Calculated properties

r2SCAN meta-GGA gives Y10In3Te3 [P-62m] a nearest-neighbour Y–Te distance of 3.06 Å, a nearest-neighbour Y–In distance of 3.08 Å and a dNN(Y–Y) of 3.20 Å. r2SCAN meta-GGA predicts that Au2RhIn [I-4m2] has an optical dielectric constant (real part, 633 nm) of -0.12 and an optical dielectric constant (imaginary part, 633 nm) of 16. r2SCAN meta-GGA predicts that Ni4CuN [C2/c] has a plasma energy ħω_p of 2.85 eV, an rms band velocity at the Fermi level of 2.39 ×10⁵ m/s, a ρ0λ product of 15.1 ×10⁻¹⁶ Ω m², a ħω_p,min of 2.42 eV, a largest intraband plasma frequency of 3.31 eV and a ρ × λ (best axis) of 11.5 ×10⁻¹⁶ Ω m². r2SCAN meta-GGA predicts that PbPt(PO4)2 [C2/m] has an E_above_hull of 0.0 meV atom⁻¹, a cohesion energy of 4.96 eV/atom, a density of 6.34 g/cm³ and a formation enthalpy with spin-orbit coupling of -1.776 eV/atom. r2SCAN meta-GGA gives Au6Zn2In [C2/m] an unscreened Drude plasma frequency ħω_p of 7.06 eV, a minimum unscreened plasma energy over polarizations of 6.68 eV, a −ε′/ε″ (633 nm) of 2.0, a solar absorptance αs (opaque) of 18 %, a visible light transmission (VLT) through a 10 nm film of 30 % and a spectral width of the hyperbolic regime of 0.00 eV. r2SCAN meta-GGA predicts that ScNi2Zn2 [C2/m] has an optical absorption per unit volume of a small spherical particle in water between 400 and 700 nm of 16 μm²/μm³ and an optical absorption per unit volume of a small spherical particle in water between 700 and 1350 nm of 5.5 μm²/μm³. r2SCAN meta-GGA gives La5Sc4 [I4/mmm] a density of states at the Fermi energy of 1.36 per eV per atom. r2SCAN meta-GGA gives Ni2MnIn [I4/mmm] a formation enthalpy of -0.2 eV/atom. Experimentally, Ni2MnIn (Fm-3m) has a formation enthalpy of -98 kJ/mol (give or take 0.021, by direct reaction calorimetry).